{"compound": "CGe3Si6", "space_group": "R3m", "method": "PET-OMAD-S (machine-learned potential)", "average volume per atom [Å³/atom]": 19}
{"compound": "ClGeH3", "space_group": "Cmc21", "system": "at 4 GPa", "method": "rVV10", "effective mass of electrons [m_e]": 0.44}
{"compound": "FrRbK2Cl4", "space_group": "P2/m", "method": "PBEsol", "ΔHf [eV/atom]": -1.9}
{"compound": "ordered Sn0.375Ge0.375Si0.25", "space_group": "R3m", "method": "PET-OMat-S (machine-learned potential)", "remark": "without LO-TO splitting", "top zone-centre optical mode [cm^-1]": 330}
{"compound": "NaCl-type CdS", "system": "-4.5% biaxial strain in the (110) plane", "method": "SevenNet-l3i5+D3(BJ) (machine-learned potential)", "average volume per atom [Å³/atom]": 19, "measured": "unstrained CdS (F-43m): volume 24.81 Å³/atom (diffraction)"}
{"compound": "CFe2LaZn2", "space_group": "P4/mmm", "method": "r2SCAN", "remark": "doubtful: the run may have ended in a false, metastable or unconverged electronic or spin state", "magnetization M [Bohr magnetons per atom]": 0.7}
{"compound": "Cu5InF8", "space_group": "R-3m", "method": "LDA", "average volume per atom [Å³/atom]": 12}
{"compound": "La3MgRu", "space_group": "Pm-3m", "method": "LDA", "average volume per atom [Å³/atom]": 32}
{"compound": "AlBa2Ir", "space_group": "R3m", "method": "r2SCAN", "electronic DOS in a window of about ±0.2 eV centered on the Fermi energy [states/eV per atom]": 0.994, "average Fermi velocity [10⁵ m/s]": 2.452}
{"compound": "CoRh2Ta", "space_group": "Ama2", "method": "AM05", "electronic DOS in a window of about ±0.2 eV centered on the Fermi energy [states/eV per atom]": 0.782}
{"compound": "MnRu6Ta", "space_group": "P4/mmm", "method": "PBEsol", "average volume per atom [Å³/atom]": 14}
{"compound": "Al5Cu4Mn", "space_group": "P4/mmm", "system": "-2.25% biaxial strain in the (100) plane", "method": "PBEsol", "cell parameter along the c axis [Å]": 14.15, "volumetric mass density [g cm⁻³]": 5.842, "average nearest-neighbor distance [Å]": 2.525, "minimum distance from Cu to its nearest neighbors [Å]": 2.534, "longest Cu–X distance (X = first-shell neighbor) [Å]": 3.075, "strain along the (100) plane normal [%]": 3.669}
{"compound": "body-centered cubic F6S", "system": "at 2 GPa", "method": "GW (G₀W₀@HSE06)", "calculated direct gap Eg,dir [eV]": 13.34}
{"compound": "Fe3O9ScSr2", "space_group": "P-3m1", "method": "PBEsol", "ΔHf [eV/atom]": -2.1}
{"compound": "ordered Mg0.4Zn0.6O", "space_group": "Imm2", "method": "MACE-MPA-0 (machine-learned potential)", "remark": "without LO-TO splitting", "top zone-centre optical mode [cm^-1]": 563}
{"compound": "N6VW5", "space_group": "P3m1", "method": "rev-vdW-DF2", "electronic DOS in a window of about ±0.4 eV centered on the Fermi energy [states/eV per atom]": 0.699}
{"compound": "LaSe5", "space_group": "Cmcm", "method": "HSE06+D3(BJ)", "electronic DOS in a window of about ±0.4 eV centered on the Fermi energy [states/eV per atom]": 0.347}
{"compound": "Hf8NiPd", "space_group": "P4/mmm", "method": "optB88-vdW", "electronic DOS in a window of about ±0.2 eV centered on the Fermi energy [states/eV per atom]": 1.042}
{"compound": "ordered VSnS1.5Se2.5", "space_group": "P3m1", "system": "no spin", "method": "rev-vdW-DF2", "average volume per atom [Å³/atom]": 22}
{"compound": "ordered Hf0.5Ti0.5Pd2", "space_group": "P4/mmm", "method": "PET-OMat-S (machine-learned potential)", "total energy with respect to the Cmmm-ordered phase [meV per atom]": 0.626}
{"compound": "La2RhIn4Ge2", "space_group": "I4/mmm", "method": "rev-vdW-DF2", "calculated Eg [eV]": 0.0}
{"compound": "BiO6PPb", "space_group": "P312", "system": "on the lattice of BaBiPO6", "method": "SevenNet-0 (machine-learned potential)", "bulk modulus B0 [GPa]": 69}
{"compound": "Ba2CaRuS6", "space_group": "I4/m", "method": "mBEEF", "calculated Eg [eV]": 0.4}
{"compound": "Cs3Se4Ta", "space_group": "I-42m", "method": "MS-PBEl", "effective mass of electrons [m_e]": 1.06}
{"compound": "ordered NaO4I0.5Br0.5", "space_group": "I-4m2", "method": "r2SCAN", "volumetric mass density [g cm⁻³]": 3.406, "average nearest-neighbor distance [Å]": 1.808, "a [Å]": 5.756, "cell parameter along the c axis [Å]": 11.21, "mean first-shell distance ⟨R⟩ for the Na site [Å]": 2.858}
{"compound": "CoLaSn", "space_group": "P4/nmm", "method": "r2SCAN", "remark": "doubtful; without LO-TO splitting", "top zone-centre optical mode [cm^-1]": 182}
{"compound": "YMn3Al3GaO12", "space_group": "R-3", "system": "spins up-up-down", "method": "SCAN+rVV10", "magnetization M [Bohr magnetons per atom]": 0.2}
{"compound": "ordered Zn0.5Hg0.5S0.5Se0.5", "space_group": "P3m1", "method": "TASK", "effective mass of electrons [m_e]": 0.13}
{"compound": "β-O7Si2Y2", "method": "PBEsol", "ΔHf [eV/atom]": -3.3}
{"compound": "GeMgO3", "space_group": "R-3", "system": "R-3 order with 62% unlike pairs", "method": "SevenNet-0 (machine-learned potential)", "energy difference ΔE with respect to the R-3 arrangement having 25% dissimilar-atom pairs [meV per atom]": 147.9}
{"compound": "RuCu3Ga5", "space_group": "I-4m2", "method": "LDA", "average volume per atom [Å³/atom]": 15}
{"compound": "LaPdZn", "space_group": "Pnma", "system": "+2% uniaxial strain along [001], other dimensions held", "method": "r2SCAN", "calculated Eg [eV]": 0.0}